DFT results

* NaSrP (F-43m): GGA-PBEsol Poisson's ratio (Hill average) 0.264, longitudinal speed of sound in a polycrystal 4.681 km/s, transverse speed of sound in a polycrystal 2.650 km/s, elastic Debye temperature 287.9 K
* LiPr₂O₃H (Immm, #71): r²SCAN net moment 0.57 μB/atom
* SrPt₃Tl₂ (P6/mmm, #191): HSE bulk modulus 109 GPa
* SrH2SnO2BrCl (Cm): GGA-PBEsol bulk modulus 28 GPa
* PtGe2 (Fm-3m): HSE bulk modulus 131 GPa
* Li₂MgZn (Fm3̄m, #225): GGA-PBEsol (remark: without LO-TO splitting) top optical phonon 355 cm-1
* Ti3MoGe2 (P4/mmm): GGA-PBEsol density of states within about 0.2 eV of the Fermi level 0.781 states/eV per atom, Drude plasma energy (mean over directions) 3.314 eV, Drude plasma energy (in the basal plane) 2.891 eV, Drude plasma energy (along c) 4.030 eV, resistivity times mean free path, ρλ (mean over directions) 15.62 10⁻¹⁶ Ω m², resistivity times mean free path, ρλ (in the basal plane) 18.11 10⁻¹⁶ Ω m²
* mercury sulfide (HgS) (Fm3̄m, #225), on the lattice of PbS: TASK density of states within about 0.2 eV of the Fermi level 0.571 states/eV per atom, mean Fermi velocity 3.853 10⁵ m/s
* Mg₂Hg₂ZnS₅ (I4̄m2, #119): GGA-PBEsol hole mass (harmonic mean over directions) 0.371 m_e
* Zr₃S₂SeTe₃ (R3, #146): mBEEF (remark: doubtful: it includes the strain energy of another functional's geometry) energy of formation -1.29 eV/atom
* K₂Tl₃InBr₆ (C2, #5), +0.5% biaxial strain in the (001) plane: mTASK theoretical smallest direct gap 4.671 eV
* NaRh₃B (P6/mmm, #191), on the lattice of NaPt3B: r²SCAN theoretical band gap 0.00 eV
* Cd₂HgSe₃ (Cc, #9), -0.75% biaxial strain in the (001) plane: HSEsol theoretical band gap 0.87 eV
* HgZn₅Te₆ (C222, #21): optPBE-vdW volume 31.1 Å³/atom
* NiMn (R-3m): GGA-PBEsol lowest optical phonon at the zone centre (negative if imaginary) 116.8 cm⁻¹
* TaPt (P4/nmm, #129), +3% biaxial strain in the (100) plane: WC density of states within about 0.2 eV of the Fermi level 0.484 states/eV per atom, mean Fermi velocity 5.497 10⁵ m/s
* BaAl₂Zn₂ (I4/mmm, #139): HSE elastic constant C33 75.63 GPa, elastic constant C44 46.37 GPa, Poisson's ratio (Hill average) 0.227, longitudinal speed of sound in a polycrystal 4.449 km/s, transverse speed of sound in a polycrystal 2.643 km/s, elastic Debye temperature 308.0 K
* B₇N₄P₃ (I4̄m2, #119): GW (G0W0 from r2SCAN) theoretical smallest direct gap 1.831 eV
* In₃GaSeS₃ (Pm, #6), -1% biaxial strain in the (001) plane: HSE volume 25.3 Å³/atom
* CaSrSeTe (R3m): PBEsol+D3 volume 29.9 Å³/atom
* RbTl₂InBr₄ (P2/m, #10): PET-MAD-S 1.6 (machine-learned potential) shear modulus (Hill average) 5.96 GPa, Young's modulus (Hill average) 16.04 GPa, Poisson's ratio (Hill average) 0.346, longitudinal speed of sound in a polycrystal 2.234 km/s, transverse speed of sound in a polycrystal 1.083 km/s, elastic Debye temperature 107.8 K
* Ba₂RuInO₆ (Fm3̄m, #225), +0.5% biaxial strain in the (111) plane: HSE (remark: not the ground state) net moment 0.30 μB/atom
* HfZrSi₂As₂ (P4mm, #99), on the lattice of HfZrGe2As2: HSE12s theoretical band gap 0.00 eV
* Ti₂Pt₂InSb (I4̄2d, #122): PET-MAD-S 1.6+D3(BJ) (machine-learned potential) energy of formation -0.85 eV/atom
* MgPb₃S₄ (C2/m, #12): GGA-PBEsol mean electron mass 0.24 m_e
* Ba₃W₂O₉ (R3̄m, #166): PBEsol+D3(BJ) volume 13.5 Å³/atom; vs measured: Ba3W2O9 (R-3c): volume = 14.77 Å³/atom (diffraction)
* Co₃Ga₂B₂ (Cmmm, #65): GGA-PBEsol lowest optical phonon at the zone centre (negative if imaginary) 76.46 cm⁻¹
* RbLi₂Bi (R3m, #160), on the lattice of RbLi2Sb: GGA-PBEsol mean distance to the nearest neighbour 2.910 Å, mean distance from the Bi site to its 6 nearest neighbours 2.799 Å
* CrB-type YSi (Cmcm): GGA-PBEsol density of states within about 0.2 eV of the Fermi level 0.534 states/eV per atom, mean Fermi velocity 4.297 10⁵ m/s
* NbTaW₄ (Cmmm, #65): r²SCAN density of states within about 0.2 eV of the Fermi level 0.382 states/eV per atom, Drude plasma energy (mean over directions) 6.577 eV, resistivity times mean free path, ρλ (mean over directions) 10.28 10⁻¹⁶ Ω m²
* CaAuZn₂Si (I4mm, #107): optB88-vdW energy of formation -0.47 eV/atom
* Ti₂ZnGe (P4/mmm, #123): HSEsol theoretical band gap 0.00 eV